First-principles data

DFT-r2SCAN predicts that orthorhombic PbZrS3 (Pnma, #62) has a volume of 25 Å³/atom. In experiments on PbZrS3 (Pnma), the volume is 23.63 Å³/atom (diffraction).